{"compound": "LiSrNbS4", "space_group": "I-4", "method": "PBE", "density [g/cm³]": 2.95, "energy above competing phases [meV/atom]": 57, "cohesive energy [eV/atom]": 4.55}
{"compound": "Li3Cr2O5", "space_group": "P1", "method": "a learned potential", "height above the crystal of the lowest other structure that a search finds, as a learned potential alone relaxes both [meV per atom]": -11}
{"compound": "tetragonal thallium(I) pertechnetate", "method": "r2SCAN", "density [g/cm³]": 5.66, "energy above competing phases [meV/atom]": -123, "cohesive energy [eV/atom]": 4.75}
{"compound": "FeRhReO6", "space_group": "P-421m", "method": "r2SCAN+rVV10", "density [g/cm³]": 7.77, "cohesive energy [eV/atom]": 5.52}
{"compound": "tetragonal Co₈Ge", "space_group": "I4/mmm, #139", "method": "r2SCAN", "largest atomic moment [μB]": 1.89, "magnetisation [T]": 1.65, "size of the spin polarisation at Fermi level [%]": 57, "lead of parallel spins over the best other order [meV per magnetic atom]": 216}
{"compound": "cubic SnI₄ (tin tetraiodide)", "space_group": "P4̄3m, #215", "method": "HSE06", "theoretical least direct gap [eV]": 1.69, "observed": "SnI4 (Pa-3): optical gap 2.6 eV (film, UV-vis absorption)"}
{"compound": "Rb2O3(ClO4)", "space_group": "Amm2", "method": "r2SCAN", "formation energy [eV/atom]": -0.69}
{"compound": "VWO4", "space_group": "I41md", "method": "r2SCAN", "magnetic moment [μB/atom]": 0.50}
{"compound": "trigonal AgI (silver(I) iodide)", "space_group": "P3̄m1, #164", "method": "r2SCAN+rVV10", "theoretical least direct gap [eV]": 1.87, "observed": "AgI (wurtzite, P63mc): band gap 2.8 eV (300 K)"}
{"compound": "hexagonal SmRu₂", "space_group": "P6/mmm, #191", "method": "PBE", "formation energy [eV/atom]": 0.01}
{"compound": "orthorhombic TlNO₂ (thallium(I) nitrite)", "space_group": "Cmc2₁, #36", "method": "r2SCAN", "theoretical least direct gap [eV]": 2.62}
{"compound": "triclinic SiBr₂ (silicon(II) bromide)", "space_group": "P1̄, #2", "method": "r2SCAN+D4", "theoretical band gap [eV]": 1.95}
{"compound": "tetragonal SrCa₂CrO₅", "space_group": "I4/mcm, #140", "method": "PBE", "density [g/cm³]": 4.05, "energy above competing phases [meV/atom]": 60, "cohesive energy [eV/atom]": 5.39}
{"compound": "trigonal LiSmSe₂", "space_group": "P3̄m1, #164", "method": "r2SCAN+rVV10", "remark": "4f levels left out", "theoretical band gap [eV]": 1.77}
{"compound": "triclinic MnO(OH) (manganese(III) oxyhydroxide)", "space_group": "P1, #1", "method": "PBE+U", "density [g/cm³]": 3.71, "observed": "MnO(OH) (manganite, P21/c): density 4.33 g/cm³ (single crystal)"}
{"compound": "tetragonal Rb₂PdI₂Br₄", "space_group": "I4/mmm, #139", "method": "r2SCAN+rVV10", "formation energy [eV/atom]": -1.05}
{"compound": "KNaNi2O4", "space_group": "Cm", "method": "r2SCAN+U", "formation energy [eV/atom]": -1.27}
{"compound": "orthorhombic BeCO₃ (beryllium carbonate)", "space_group": "Ama2, #40", "method": "r2SCAN", "volume [Å³/atom]": 10.2}
{"compound": "monoclinic NaBa₂CuThSe₅", "space_group": "Cm, #8", "method": "r2SCAN+rVV10", "density [g/cm³]": 5.80, "cohesive energy [eV/atom]": 4.76}
{"compound": "orthorhombic NpBC", "space_group": "Cmcm, #63", "method": "r2SCAN", "volume [Å³/atom]": 12.6}
{"compound": "cubic Ru₂BeSi", "space_group": "Fm3̄m, #225", "method": "PBE", "density [g/cm³]": 8.48, "energy above competing phases [meV/atom]": -95, "cohesive energy [eV/atom]": 5.98, "states at Fermi level [per eV per atom]": 0.67}
{"compound": "orthorhombic Ti₃AlB₂", "space_group": "Pmmm, #47", "method": "r2SCAN", "theoretical band gap [eV]": 0.00}
{"compound": "tetragonal CaRh₂P₂", "space_group": "I4/mmm, #139", "method": "r2SCAN", "formation energy [eV/atom]": -1.07}
{"compound": "monoclinic PaOBrF₂", "space_group": "C2/m, #12", "method": "r2SCAN+rVV10", "theoretical least direct gap [eV]": 2.49}
{"compound": "rhombohedral CdTiO₃ (cadmium titanium oxide)", "space_group": "R3c, #161", "system": "gap: HSE06, wavelength: 589, thickness: 500", "method": "an independent-particle absorption spectrum (r2SCAN, shifted to HSE06's gap)", "Abbe number": 20.8}
{"compound": "monoclinic CsScSnO₄", "space_group": "C2/m, #12", "method": "r2SCAN", "shear modulus [GPa]": 30, "Young's modulus [GPa]": 78}
{"compound": "orthorhombic Lu₂VMoO₇", "space_group": "Imma, #74", "method": "r2SCAN+U", "formation energy [eV/atom]": -3.04}
{"compound": "monoclinic LiFePt₂O₆", "space_group": "P2₁/m, #11", "method": "a learned potential, which relaxed it where DFT didn't", "volume, as a learned potential alone relaxes it [Å³ per atom]": 11.44, "formation energy, as a learned potential alone relaxes it [eV per atom]": -1.063, "energy above rivals, as a learned potential alone relaxes it [meV per atom]": 115}
{"compound": "K2WTcO6", "space_group": "P-6m2", "method": "r2SCAN", "density [g/cm³]": 5.56, "energy above competing phases [meV/atom]": 61, "cohesive energy [eV/atom]": 5.40}
{"compound": "monoclinic Ca₃C₃S", "space_group": "Cm, #8", "method": "HSE06", "theoretical least direct gap [eV]": 1.66}
{"compound": "cubic Ag₂CrO₄ (silver(I) chromate)", "space_group": "Fd3̄m, #227", "method": "r2SCAN+U", "formation energy [eV/atom]": -1.11, "observed": "Ag2CrO4 (Pnma): formation enthalpy -731.5 kJ/mol, or -1.083 eV/atom (298 K, Barin's thermochemical tables)"}
{"compound": "triclinic CrV₃O₅F", "space_group": "P1, #1", "method": "r2SCAN+rVV10", "volume [Å³/atom]": 10.2}